DFT results

Ba2LaNbO6 (space group P21/c), neutral Ba vacancy, 40-atom cell; GGA-PBEsol; largest local spin magnetic moment μ_spin: 0.236 μ_B
Sn2NiF6, Pt atom occupying a Ni lattice site in a sheet, 1 of 4 replaced; N12; largest local spin magnetic moment μ_spin: 1.623 μ_B
trigonal SrCoAsO6 (space group P312, No. 149); HSE06; largest local spin magnetic moment μ_spin: 1.653 μ_B
(100)-oriented orthorhombic VNbO4 surface (space group Cmm2, No. 35), 9.9 Å thick film; GGA-PBEsol (remark: doubtful); largest local spin magnetic moment μ_spin: 1.573 μ_B
Rb2ReCl6 (space group Fm-3m), (111) surface, 5.7 Å film; HSE06 (remark: not the ground state); largest local spin magnetic moment μ_spin: 2.127 μ_B
Rb2MnHgCl6 (space group Fm-3m); HISS (remark: not the ground state); largest local spin magnetic moment μ_spin: 4.615 μ_B
tetragonal MgBi2O6 (space group P42/mnm, No. 136), Au atom occupying a Mg lattice site, 1 of 4 replaced; r²SCAN; largest local spin magnetic moment μ_spin: 0.452 μ_B
ScInMn2O6 (space group R3); GGA-PBEsol; largest local spin magnetic moment μ_spin: 3.713 μ_B
(10-10)-oriented trigonal Ag2CrO2 surface (space group P-3m1, No. 164), 5.0 Å thick film; HSE12s; largest local spin magnetic moment μ_spin: 2.537 μ_B
tetragonal MnS (space group I-4m2, No. 119); v2-sregTM; largest local spin magnetic moment μ_spin: 4.158 μ_B; vs observed: MnS (Fm-3m): ordered moment = 4.54 μB (powder, for Mn, 4.2 K, neutron diffraction)
(100)-oriented matlockite-type GdOCl surface, 7.8 Å thick film; HSE03; largest local spin magnetic moment μ_spin: 6.931 μ_B
GdPdBi, (110) slab, about 12 Å thick, with yttrium in place of the outermost gadolinium; HSE12s; largest local spin magnetic moment μ_spin: 7.075 μ_B
trirutile NiTa2O6; PBE0; largest local spin magnetic moment μ_spin: 1.760 μ_B; vs observed: ordered moment = 1.93 μB (for Ni, at 2 K, by neutron diffraction, on a powder)
orthorhombic Na2AuCoO4 (space group Amm2, No. 38); r²SCAN+rVV10 (remark: not the ground state); largest local spin magnetic moment μ_spin: 1.617 μ_B
(100)-oriented tetragonal BaFe2Se4 surface (space group I4/m, No. 87), 7.7 Å thick film; HSE06; largest local spin magnetic moment μ_spin: 3.027 μ_B
rhombohedral Ba3NiO4 (space group R-3c, No. 167); GGA-PBEsol; largest local spin magnetic moment μ_spin: 1.231 μ_B